Crystal	Symmetry	Case	Method	Volume [Å³ per atom]	experiment
ordered Mo0.25W0.75O3	P1	-	HSE	14	-
lithium thallium ruthenium hydride LiTlRuH6	P312	-	PET-OMat-S (machine-learned potential)	11	-
vanadium molybdenum silicide V2MoSi	Ama2	-	HSEsol	13	-
In5As4Sb	Imm2	-	r²SCAN	30	-
ruthenium sulfide RuS2	P4_2/mnm	-	DFT-LDA	17	RuS2 (Pa-3): volume = 14.72 Å³/atom (diffraction)
ordered Sr0.5Ca0.5Sb2	P-1	biaxial ε∥ = +1%, (001) plane	HISS	31	-
scandium gold germanide ScAuGe	F-43m	under uniaxial strain of -0.8% in the [111] direction	r²SCAN	20	unstrained ScAuGe (P63mc): volume = 18.34 Å³/atom (diffraction)
magnesium palladium antimonide Mg2Pd3Sb	P-3m1	-	HSE	17	-
CdAs2PbO6	R3	-	GGA-PBEsol	16	-
gallium aluminum nitride Ga2AlN3	Imm2	biaxial ε∥ = +1%, (001) plane	mBEEF	11	-
SiO2	Pnma	-	GGA-PBEsol	12	SiO2 (P3221): volume = 12.56 Å³/atom (diffraction)
scandium manganese ruthenium silicide ScMnRuSi2	I-4m2	-	r2SCAN+rVV10	15	-
calcium strontium zinc nitride CaSrZnN2	I4mm	-	PET-OMat-S (machine-learned potential)	18	-
hafnium titanium vanadium nitride HfTiVN3	P3m1	-	MS-PBEl	10	-
Ga2AlP2As	P-3m1	-	r²SCAN	17	-
Rh	P63/mmc	-1% biaxial strain in the (0001) plane	GFN1-xTB (tight binding)	14	unstrained Rh (Fm-3m): volume = 13.75 Å³/atom (diffraction)
barium zinc oxide BaZnO2	Cmcm	-	HSE	16	BaZnO2 (P3121): volume = 16.84 Å³/atom (diffraction)
Ti-Ni-Ag-Pd compound Ti8Ni2AgPd	I4/mmm	-	r²SCAN	16	-
Zn2SO	Pmc2_1	-	HSE	16	-
ordered Y2NBr2.5Cl0.5	Cm	-	r2SCAN+D3(BJ)-ATM	25	-
PbSnSSe	P2/m	under uniaxial strain of -1.5% in the [100] direction	DFT-LDA	26	-
ordered La3As1.5P0.5	Cm	under uniaxial strain of +1% in the [100] direction	HSE	34	-
cesium yttrium thallium telluride CsY2TlTe4	P-6m2	-	GGA-PBEsol	35	-
Hf2SnS4Se2	Cm	-	rVV10	24	-